Ta₆WSi [Pm3̄]; rev-vdW-DF2; atomic volume 17.1 Å^3/atom
Sc3Cu4Si4 [Immm]; r2SCAN meta-GGA; atomic volume 15.0 Å^3/atom
tungsten sulfide tetrabromide (WSBr₄) [P1̄], at 1 gigapascals; r2SCAN+D3(BJ); atomic volume 27.5 Å^3/atom [experimental value: WSBr4 (P21/c) at ambient pressure: volume 29.21 Å³/atom (diffraction)]
Pt₅NiPdSi₂ [I4̄m2]; BEEF-vdW; atomic volume 16.5 Å^3/atom
TiSn₂VSe₃S₅ [Pm]; r2SCAN+D3(BJ); atomic volume 22.0 Å^3/atom
RhPdAs [P4/nmm]; DFT-LDA; atomic volume 14.8 Å^3/atom
Fe₃PtPd₂Ni₂ [Amm2], +0.5% equibiaxial strain in (010); PET-OMat-S (machine-learned potential); atomic volume 13.2 Å^3/atom
C₄H₆N₂O₂Ge [Pmmn]; HSE06+D3; atomic volume 11.4 Å^3/atom